Calculated properties

trigonal Al2GaP3 in P3m1, Pb_Al (site 2 of 2), 1 in 8 by MS2 (remark: doubtful: the moment doesn't fit the electron count, so bands are partly filled on this k-mesh) → computed widest gap near the Fermi level 0.831 eV, computed gap between filled and empty levels 0.000 eV
monoclinic AlGaO6Sc2 in Cm, Mg_Sc (4-fold site), 25% Mg by GGA-PBE → computed widest gap near the Fermi level 2.745 eV, computed gap between filled and empty levels 0.102 eV
trigonal BrCl2Li3 in P3m1, S_Br (site 2 of 2), 1 in 8 by DFT-LDA → computed widest gap near the Fermi level 3.873 eV, computed gap between filled and empty levels 0.000 eV
monoclinic AlN6Sc5 in C2/m, O_N (next to 6 Sc), 1 in 12 by r²SCAN → computed widest gap near the Fermi level 0.724 eV, computed gap between filled and empty levels 0.000 eV
orthorhombic GaN in Cmc21, under -1.2% of biaxial strain in the (11-20) plane by PBEsol0 → computed widest gap near the Fermi level 4.028 eV, computed gap between filled and empty levels 4.028 eV; vs expt.: unstrained GaN (P63mc): band gap = 3.39 eV (300 K)
orthorhombic AlAs2Ga in Pmn21, Sn_Al, 1 in 8 by DFT-LDA → computed widest gap near the Fermi level 0.423 eV, computed gap between filled and empty levels 0.000 eV
monoclinic Al3As5Ga2 in Cm, Si_Ga (site 2 of 2), 1 in 6 by LAK → computed widest gap near the Fermi level 1.381 eV, computed gap between filled and empty levels 0.000 eV
vacancy-ordered double perovskite Br6Cs2Sn in Fm-3m by HSE06@PBE → computed widest gap near the Fermi level 2.425 eV, computed gap between filled and empty levels 2.370 eV
trigonal Se4SnZr in P-3m1, Ti_Sn, 1 in 4 by HSE → computed widest gap near the Fermi level 0.418 eV, computed gap between filled and empty levels 0.418 eV
rhombohedral AlLaO6ScY in R3, Sr_La, 1 in 4 by GGA-PBE → computed widest gap near the Fermi level 4.553 eV, computed gap between filled and empty levels 0.000 eV
tetragonal AgAuF4 in I4/mcm, Ag_Au^×, 24-atom cell by GGA-PBEsol → computed widest gap near the Fermi level 0.695 eV, computed gap between filled and empty levels 0.090 eV
trigonal AlGa5P6 in P3m1, Cd_Al, 1 in 4 by r²SCAN (remark: doubtful: the moment doesn't fit the electron count, so bands are partly filled on this k-mesh) → computed widest gap near the Fermi level 1.508 eV, computed gap between filled and empty levels 0.000 eV
cinnabar CdTe in P3121 by r2SCAN+rVV10 → computed widest gap near the Fermi level 0.697 eV, computed gap between filled and empty levels 0.697 eV; vs expt.: CdTe (F-43m): band gap = 1.49 eV (300 K)
trigonal GaIn3P4 in P3m1, V_P^× (site 3 of 8), 48-atom cell by HSE (remark: doubtful: a missing or small moment may come from starting with too little spin, or none) → computed widest gap near the Fermi level 0.719 eV, computed gap between filled and empty levels 0.000 eV, net spin moment of the cell 0.000 μB, largest spin moment on one atom 0.000 μB; vs expt.: In0.75Ga0.25P (P63mc): band gap = 1.6 eV (nanostructure, 10 K, photoluminescence assigned to band-to-band emission)
beta-NaS, V_S^×, 32-atom cell by HSEsol → computed widest gap near the Fermi level 2.494 eV, computed gap between filled and empty levels 2.494 eV
monoclinic LaO9Ta3 in C2/m by GGA-PBE → computed widest gap near the Fermi level 2.377 eV, computed gap between filled and empty levels 2.377 eV; vs expt.: LaO9Ta3 (perovskite): band gap = 3.87 eV
gamma-N5P3 by GGA-PBEsol → computed widest gap near the Fermi level 2.571 eV, computed gap between filled and empty levels 2.571 eV; vs expt.: N5P3 (amorphous): optical gap = 5.1 eV (film, approximate value)
cubic Cd3O4Zn in P-43m by HSE → computed widest gap near the Fermi level 1.202 eV, computed gap between filled and empty levels 1.202 eV; vs expt.: Cd3O4Zn (alloy, Fm-3m): optical gap = 2.8 eV
rhombohedral S3SeW2 in R3m, Sb_S (site 1 of 3), 1 in 12 by PBE+D3(BJ) → computed widest gap near the Fermi level 0.708 eV, computed gap between filled and empty levels 0.000 eV
hexagonal SSeZn2 in P63mc by r2SCAN+D3(BJ) → computed widest gap near the Fermi level 2.108 eV, computed gap between filled and empty levels 2.108 eV
Mg3CdS4 in R3m, under -1.5% of biaxial strain in the (111) plane by r²SCAN → computed widest gap near the Fermi level 3.335 eV, computed gap between filled and empty levels 3.335 eV
orthorhombic BaO6PbTi2 in Imm2, V_Ti^×, 30-atom cell by GGA-PBE → computed widest gap near the Fermi level 1.283 eV, computed gap between filled and empty levels 0.684 eV
trigonal Al4GaInSb6 in P3m1, Al_Sb^× (site 4 of 6), 36-atom cell by GGA-PBE (remark: doubtful) → computed widest gap near the Fermi level 0.350 eV
K2ClBr in R-3m, Se substituting for Cl, 1 in 7 by GGA-PBEsol → computed widest gap near the Fermi level 3.149 eV, computed gap between filled and empty levels 0.259 eV
orthorhombic Hf3O8Zr in Pmm2, O_i^×, 24-atom cell by LAK → computed widest gap near the Fermi level 4.880 eV, computed gap between filled and empty levels 4.880 eV
sinoite (N2OSi2), V_O^×, 30-atom cell by HSE06@PBE → computed widest gap near the Fermi level 5.659 eV, computed gap between filled and empty levels 5.659 eV
rhombohedral GeSi in R-3m, O_Ge, 1 in 14 by GGA-PBEsol → computed widest gap near the Fermi level 0.283 eV, computed gap between filled and empty levels 0.283 eV; vs expt.: Si0.5Ge0.5 (alloy, amorphous): optical gap = 1.43 eV (film, hydrogenated a-Si,Ge:H, about 50 at.% Ge, magnetron sputtered, Tauc plot)
rhombohedral Al2AsP in R3m, Al_As^×, under +1.2% of biaxial strain in the (0001) plane ({111} on the underlying cubic axes), 28-atom cell by r2SCANh (remark: doubtful) → computed widest gap near the Fermi level 0.793 eV
Hf3N2O3 in Cmcm, C substituting for N, 12.5% C by PBE0+D3(BJ) → computed widest gap near the Fermi level 2.538 eV, computed gap between filled and empty levels 1.844 eV
rhombohedral GeSb2Se4 in R3m by HSE (remark: doubtful: the step to a band edge, which was taken from another method's bands, may not hold here) → computed widest gap near the Fermi level 0.409 eV, computed gap between filled and empty levels 0.409 eV
rock-salt PbSe by r²SCAN → computed widest gap near the Fermi level 0.665 eV, computed gap between filled and empty levels 0.665 eV; vs expt.: band gap = 0.28 eV (cubic)
GaAl2N3 in P63mc, Si substituting for Ga, 12.5% Si by PBE+D2 → computed widest gap near the Fermi level 2.932 eV, computed gap between filled and empty levels 0.000 eV; vs expt.: GaAl2N3 (alloy, P63mc): band gap = 4.87 eV (film, optical transmittance and reflectance)